dimorphite (As4S3) (Pnma) / LAK (remark: from a calculation that gave no moduli) / C$_{11}$ 12.9 GPa / C$_{12}$ 7.2 GPa / C$_{13}$ 8.5 GPa / C$_{33}$ 8.5 GPa / C$_{44}$ 6.8 GPa / C$_{66}$ 6.3 GPa
tetragonal TlInTe2 (I4/mcm) / BLYP / atomic volume 39.6 A^3/atom; vs measured: volume 32.28 Å³/atom (diffraction)
monoclinic TaCl$_{3}$ (tantalum(III) chloride) (C2/m) / revPBE (remark: it relaxed far from the starting structure) / calculated E$_{g}$ (direct) 0.41 eV
rhombohedral NaInO$_{2}$ (sodium indate) (R$\bar{3}$m) / BEEF-vdW / formation energy -1.66 eV per atom
orthorhombic TiOCl (titanium(III) oxide chloride) (Pmmn) / rVV10 / calculated energy gap 0.00 eV; vs measured: band gap 2.0 eV (orthorhombic FeOCl type, optical spectroscopy)
In(OH)3 (R-3) / vdW-DF-cx / atomic volume 9.0 A^3/atom
orthorhombic Pb$_{3}$(B$_{3}$O$_{7}$)(NO$_{3}$) (Pnma) / PBE0 / calculated E$_{g}$ (direct) 5.30 eV
chalcopyrite cadmium silicon diphosphide / GGA-PBE / atomic volume 21.6 A^3/atom
orthorhombic Eu$_{3}$In$_{2}$P$_{4}$ (Pnnm) / r2SCAN+D3 / magnetic moment 2.33 μB per atom
CdP4 (P21/c) / revPBE / a-axis length 5.383 Å / b-axis lattice constant 5.252 Å / c-axis length 7.770 Å / beta 99.42 °; vs measured: a = 5.27, b = 5.19, c = 7.66 Å (X-ray diffraction, on the paper's own axes)
monoclinic Tl$_{2}$CeP$_{2}$S$_{7}$ (P2$_{1}$/c) / revPBE+D3 (remark: D3 may have made this false; it relaxed far from the starting structure) / atomic volume 25.6 A^3/atom; vs measured: volume 25.06 Å³/atom (175 K, diffraction)
triclinic AgBiP$_{2}$S$_{6}$ (P$\bar{1}$) / r2SCAN+D3 / atomic volume 21.8 A^3/atom; vs measured: volume 21.67 Å³/atom (293 K, diffraction)
demicheleite-(I) (BiSI) (Pnma) / HSE / atomic volume 33.1 A^3/atom; vs measured: volume 29.62 Å³/atom (diffraction)
orthorhombic Cs$_{2}$CuCl$_{4}$ (cesium tetrachlorocuprate(II)) (Pnma) / PBE0 / magnetic moment 0.14 μB per atom; vs measured: Cs2CuCl4 (I4/mmm): saturation moment per atom 0.1457 μB (along c, 2 K, magnetometry)
orthorhombic Bi$_{2}$I$_{4}$O$_{13}$ (P2$_{1}$2$_{1}$2$_{1}$) / vdW-DF3-opt2 / a-axis length 5.652 Å / b-axis lattice constant 12.341 Å / c-axis length 16.870 Å; vs measured: a = 5.683, b = 12.394, c = 16.849 Å (163 K, diffraction, on the paper's own axes)
Ca2ZnSi2O7 (P-421m) / r2SCANh / calculated energy gap 5.66 eV